1. Ge1 Se2 Sn1 (space group Pmn21): rVV10 a 4.091 Å, lattice constant b 11.54 Å, c lattice constant 4.564 Å, mass density 5.383 g/cm^3, ⟨dNN⟩ 2.715 Å, mean Sn–neighbor distance (3 nearest neighbors) 2.823 Å
2. indium gallium aluminum phosphide In2Ga2AlP5 (space group Cm): PBE+D3 harmonic mean of the directional hole effective masses 0.217 m0
3. MgCdZnO3 (space group Imm2), Cu substituting for Cd, 1 in 5: r2SCAN+rVV10 (remark: doubtful: it includes the strain energy of another functional's geometry) energy of substitution 1.45 eV
4. magnesium zinc sulfide MgZnS2 (space group R3m): DFT (r2SCAN) electron effective mass m* 0.22 m0
5. Al4 As1 O16 P3 (space group I-4): DFT (PBEsol) formation energy referenced to the I-4 phases of AlAsO4 and AlPO4 1.761 meV/atom
6. rock-salt InP (space group Fm-3m), (001) surface, 16.4 Å film: DFT (r2SCAN) (remark: doubtful: it includes the strain energy of another functional's geometry) surface energy 0.46 J/m² [experiment: InP (F-43m): surface energy = 0.86 J/m² (single crystal, (110) face, indentation bend fracture)]
7. D019 MgCd3, mercury replacing cadmium (Hg_Cd), 1 out of 18: DFT (PBE) energy of substitution -0.06 eV
8. delafossite PdCoO2, (11-20)-oriented surface, 8.4 Å thin film: DFT (PBEsol) work function φ 4.69 eV [experiment: PdCoO2 (R-3m): work function = 7.8 eV (single crystal, (0001) face, scanning tunnelling microscopy)]
9. LuY2Ni3Sb3 (space group P3m1): DFT (PBE) bulk modulus K 93 GPa
10. nickel molybdenum phosphide NiMoP2 (space group P63/mmc), neutral molybdenum on the phosphorus site (Mo_P), 32-atom cell, chemical potentials of the pure elements: DFT-LDA (remark: doubtful: it includes the strain energy of another functional's geometry) E_form 3.60 eV
11. strontium titanium lead oxide Sr2TiPbO6 (space group P4mm): SevenNet-0 (machine-learned potential) enthalpy of formation -2.41 eV/atom
12. O7 Sc2 Si1 Ti1 (space group Cm), (010)-oriented surface, 8.7 Å thin film: SevenNet-l3i5 (machine-learned potential) surface energy 1.18 J/m²
13. CuPt-ordered InGaAs2 (space group R3m), neutral native indium interstitial (In_i), 28-atom cell, chemical potentials of the pure elements: DFT (PBE) (remark: doubtful: it includes the strain energy of another functional's geometry) E_form 3.33 eV
14. LiTiO2, (001) film, about 8 Å thick, with Fe for the outermost Ti: DFT (PBEsol) work function φ 3.57 eV
15. Ag1 I1 O4 (space group I-42m): DFT (r2SCAN) (remark: doubtful: it includes the strain energy of another functional's geometry) enthalpy of formation -0.16 eV/atom
16. lead tin sulfide PbSnS2 (space group P21/m), nanosheet, 3 layers thick: LDA (VWN) (remark: doubtful: the cells may differ in a second way, such as a distortion that only some of them made, so their differences needn't come from the stated change) calculated smallest direct gap 1.137 eV
17. NiAl (nickel monoaluminide), (110)-oriented slab, ~12 Å thick, outermost Al replaced by Pt: DFT (PBE) work function φ 5.14 eV
18. scandium indium nitride Sc2InN3 (space group P-3m1), oxygen replacing nitrogen (O_N) (next to 6 Sc), 1 out of 12: r2SCAN+rVV10 energy of substitution -2.34 eV
19. gallium aluminum arsenide Ga3AlAs4 (space group Cm), (010)-oriented surface, 8.2 Å thin film: HSE06@PBE calculated band gap Eg 1.71 eV [experiment: Ga0.75Al0.25As (alloy, F-43m): band gap = 1.81 eV (film, 300 K, direct, reflectivity)]
20. Ge1 Sb2 Sn1 Te5 (space group Cm), bromine replacing tellurium (Br_Te) (site 2 of 5), 1 out of 20: DFT-LDA (remark: doubtful: it includes the strain energy of another functional's geometry) energy of substitution -1.01 eV
21. epsilon-Ag3Sn (space group Pmmn), zinc replacing silver (Zn_Ag) (site 2 of 2), 1 out of 24: DFT (r2SCAN) electronic density of states near the Fermi level (within about 0.4 eV) 0.273 states/eV per atom
22. Ge3 Se2 Sn2 Te3 (space group Cm), (010)-oriented surface, 4.2 Å thin film: DFT (PBEsol) surface energy 0.24 J/m²
23. C1 Ge4 Si3 (space group P3m1): DFT (PBE) average volume per atom 19.4 Å³ per atom
24. titanium niobium oxide TiNbO4 (space group Pnc2), (010)-oriented surface, 4.7 Å thin film: DFT (PBEsol) electronic density of states near the Fermi level (within about 0.2 eV) 0.561 states/eV per atom, maximum site-projected spin moment 0.001 Bohr magnetons